compound	symmetry	case	functional	remark	result	measured
monoclinic BiIn2SbTe6	Cm, No. 8	-	r2SCAN+D3(BJ)	-	cell length a 20.74 Å; b lattice parameter 4.290 Å; unit cell dimension c 7.415 Å; ρ_calc 6.730 g/cm3; mean distance to the closest neighbouring atom 2.968 Å; conventional-cell β 97.35 degrees	-
monoclinic PdPtCu2O4	P2/m, No. 10	under uniaxial strain of -1% in the [001] direction	r²SCAN	-	cell length a 5.080 Å; b lattice parameter 2.929 Å; unit cell dimension c 6.158 Å; ρ_calc 9.238 g/cm3; mean distance to the closest neighbouring atom 1.949 Å; minimum first-shell distance around Pt 1.918 Å	-
Gd3Ga5O12 garnet	-	-	GGA-PBEsol	-	cell length a 12.35 Å; ρ_calc 7.142 g/cm3; mean distance to the closest neighbouring atom 1.944 Å	a = 12.376 Å (garnet, high-purity stoichiometric), density 7.09 g/cm³ (garnet, 293 K)
monoclinic Pb2MnWO6	C2/m, No. 12	ferromagnetic alignment	GGA-PBEsol	-	cell length a 9.753 Å; b lattice parameter 5.658 Å; unit cell dimension c 5.775 Å; ρ_calc 9.607 g/cm3; mean distance to the closest neighbouring atom 2.078 Å	-
alpha-MnMoO4-type CrVO4	C2/m, No. 12	at 4.5 GPa	r²SCAN	-	cell length a 9.712 Å; b lattice parameter 8.756 Å; unit cell dimension c 6.789 Å; ρ_calc 4.033 g/cm3; mean distance to the closest neighbouring atom 1.739 Å; minimum first-shell distance around Cr 1.886 Å	-
orthorhombic MnGaAl3	Imma, No. 74	spin-paired calculation	GGA-PBEsol	-	cell length a 4.876 Å; b lattice parameter 9.642 Å; unit cell dimension c 6.432 Å; ρ_calc 4.516 g/cm3; mean distance to the closest neighbouring atom 2.433 Å	-
triclinic ordered Hf0.5Ti0.5Se2	P-1, No. 2	-	r2SCAN+D3(BJ)	-	cell length a 3.652 Å; b lattice parameter 6.325 Å; unit cell dimension c 12.77 Å; ρ_calc 6.370 g/cm3; mean distance to the closest neighbouring atom 2.583 Å	-
rhombohedral ordered Hf0.75Ti0.25Fe2	R3m, No. 160	-	r²SCAN	doubtful	cell length a 4.938 Å; unit cell dimension c 24.19 Å; ρ_calc 10.05 g/cm3; mean distance to the closest neighbouring atom 2.599 Å	-
orthorhombic Ge2H6O2S	Cmcm, No. 63	-	HSE06+D3	-	cell length a 7.820 Å; b lattice parameter 9.509 Å; unit cell dimension c 8.537 Å; ρ_calc 2.253 g/cm3; mean distance to the closest neighbouring atom 1.499 Å	-
orthorhombic Au8In2SnPbSb4	Cmmm, No. 65	-	r²SCAN	-	cell length a 8.069 Å; b lattice parameter 11.41 Å; unit cell dimension c 8.131 Å; ρ_calc 11.62 g/cm3; mean distance to the closest neighbouring atom 2.824 Å; minimum first-shell distance around In 2.778 Å	-
Ca3SiO	Pnma	+0.5% biaxial strain in the (010) plane	HSE	-	cell length a 6.688 Å; b lattice parameter 9.401 Å; unit cell dimension c 6.707 Å; ρ_calc 2.588 g/cm3; mean distance to the closest neighbouring atom 2.517 Å; minimum first-shell distance around O 2.364 Å	Ca3SiO (Pnma): a = 6.666, b = 9.426, c = 6.676 Å (diffraction, on the paper's own axes)
tetragonal NbW7	P4/mmm, No. 123	under uniaxial strain of +3.6% in the [110] direction	r²SCAN	-	cell length a 4.563 Å; unit cell dimension c 6.303 Å; ρ_calc 17.48 g/cm3; mean distance to the closest neighbouring atom 2.769 Å; minimum first-shell distance around W 2.766 Å; maximum first-shell bond length around tungsten 2.780 Å	-
CaIrO3-type MgGeO3	-	+0.5% (001) biaxial strain	r²SCAN	-	cell length a 2.824 Å; b lattice parameter 9.382 Å; unit cell dimension c 6.917 Å; ρ_calc 5.252 g/cm3; mean distance to the closest neighbouring atom 1.933 Å; minimum first-shell distance around Ge 1.899 Å	unstrained MgGeO3 (ilmenite, R-3): density 4.97 g/cm³
orthorhombic BaGa4O7	Pmn21, No. 31	-1% (001) biaxial strain	HSE	-	cell length a 13.13 Å; b lattice parameter 5.252 Å; unit cell dimension c 5.068 Å; ρ_calc 5.020 g/cm3; mean distance to the closest neighbouring atom 1.884 Å; minimum first-shell distance around O 1.806 Å	-
triclinic C8H12N4	P-1, No. 2	under uniaxial strain of -1.2% in the [001] direction	HSE06+D3	-	cell length a 5.330 Å; b lattice parameter 6.106 Å; unit cell dimension c 7.403 Å; ρ_calc 1.208 g/cm3; mean distance to the closest neighbouring atom 1.143 Å; minimum first-shell distance around C 1.088 Å	C8H12N4 (P-1): a = 5.422, b = 6.157, c = 7.628 Å (183 K, X-ray diffraction, on the paper's own axes)
monoclinic C6H6N2O5	P21/c, No. 14	at 4 GPa	HSE06+D3	-	cell length a 6.093 Å; b lattice parameter 7.819 Å; unit cell dimension c 14.52 Å; ρ_calc 1.917 g/cm3; mean distance to the closest neighbouring atom 1.132 Å; minimum first-shell distance around N 1.043 Å	-